Within r²SCAN, ZrCr₄N₅ (R3̄m, rhombohedral) is found to have a computed band gap of 0.00 eV.
Within r2SCAN+U, beta-PbO2 (P42/mnm) is found to have a volume of 14.1 Å³ per atom. As measured, it has a volume of 13.88 Å³/atom (diffraction).
Within r²SCAN, Sc₁₇KSe₂₅ (P1, triclinic) is found to have a volume of 26.3 Å³ per atom.
Within r²SCAN, PtNiCo₂ (P4/mmm, tetragonal) is found to have a net moment of 1.25 μB per atom.
Within r²SCAN, AlRu₂Pa (Fm3̄m, cubic) is found to have an energy of formation of -0.59 eV per atom.
The (110) surface of Li2H4TeO6 (C2/c) was studied in r2SCAN+rVV10, where its ionization potential equals 7.17 eV.
Within r2SCAN+U, GdYBi22Cu8O48 (C2) is found to have an energy of formation of -1.32 eV per atom.
Within r²SCAN, TaMgLaCaO₆ (Pc, monoclinic) is found to have a shear modulus of 84 GPa and a Young's modulus of 213 GPa.